As measured, RhSn2 (C16, I4/mcm) has a band gap of 0 eV (a metal, no gap). r2SCAN gives the Rh-Sn compound RhSn₂ in #64 a theoretical band gap of 0.00 eV.
DD-RSH-CAM predicts that AgCuP₂N₄ in #82 (m/n superlattice, m = 1, n = 1) has a theoretical band gap of 4.39 eV.
rMS-RPBEl gives the Sr-Al-Sn compound Sr₂Al₂Sn₃ in #12 a theoretical band gap of 0.00 eV.
HSE06 gives ScInN2 in Pmm2 (3 + 3 superlattice) a theoretical band gap of 2.05 eV.
HISS gives the Sc-Fe-Ru-Co compound Sc₈FeRuCo₂ in #89 (m/n superlattice, m = 1, n = 1) a theoretical band gap of 0.00 eV.
PBEsol+D3 predicts that sodium metasilicate in #36 has a theoretical band gap of 3.94 eV.
HSE03 gives the Ta-Rh-Cu compound Ta₂RhCu₅ in #38 a theoretical band gap of 0.00 eV.
HSE06+D3 gives YLuTa₂S₈ (yttrium lutetium tantalum sulfide) in #10 (m/n superlattice, m = 2, n = 2) a theoretical band gap of 0.95 eV.
HSE06 gives the Ti-Cr-Co compound Ti₂CrCo in #123 a theoretical band gap of 0.00 eV.
HSE06 predicts that the Nb-Ru-Ti-Al compound Nb₂Ru₄TiAl in #123 (m/n superlattice, m = 1, n = 1) has a theoretical band gap of 0.00 eV.
LDA gives MoReS₂SeTe in #156 (m/n superlattice, m = 1, n = 1) a theoretical band gap of 0.00 eV.
mBEEF gives PdTeSe in P-3m1 (4 + 4 superlattice) a theoretical band gap of 0.00 eV.
MS-PBEl gives the Fe-Co-Ga compound Fe₂CoGa in #216 a theoretical band gap of 0.00 eV.
SG4 predicts that Lu2NiIrAl4 in Amm2 (1 + 1 superlattice) has a theoretical band gap of 0.00 eV.
WC gives K₂RuI₆ (potassium ruthenium iodide) in #225 a theoretical band gap of 0.00 eV.
HSEsol predicts that YbNiPtAs₂ (ytterbium nickel platinum arsenide) in #123 (m/n superlattice, m = 2, n = 2) has a theoretical band gap of 0.00 eV.
MS-PBEl gives BaSrAu₂Si₂ (barium strontium gold silicide) in #187 (m/n superlattice, m = 2, n = 2) a theoretical band gap of 0.00 eV.
LC-ωPBE predicts that BaLaNO in R3m has a theoretical band gap of 6.92 eV.
In experiments on Cd0.5Ca0.5O (alloy, Fm-3m), the optical gap is 2.83 eV. GW (G0W0 from r2SCAN) gives CaCdO₂ (calcium cadmium oxide) in #123 (m/n superlattice, m = 1, n = 1) a theoretical band gap of 1.62 eV.
As measured, MnO (Fm-3m) has a band gap of 3.7 eV. PBEsol+DMFT predicts that rock salt manganese(II) oxide in #225 (remark: not the ground state) has a theoretical band gap of 3.08 eV.
HSE06 predicts that RuPSe in P21/c has a theoretical band gap of 0.95 eV.
PBEsol gives Na2SrSeS in P-3m1 (2 + 2 superlattice) a theoretical band gap of 2.37 eV.
LDA gives ordered Mo₀.₅W₀.₅ in #123 (m/n superlattice, m = 3, n = 3) a theoretical band gap of 0.00 eV.
Experiment gives Y (P63/mmc) a band gap of 0 eV (α, a metal, no gap). r2SCAN-L gives hcp yttrium a theoretical band gap of 0.00 eV.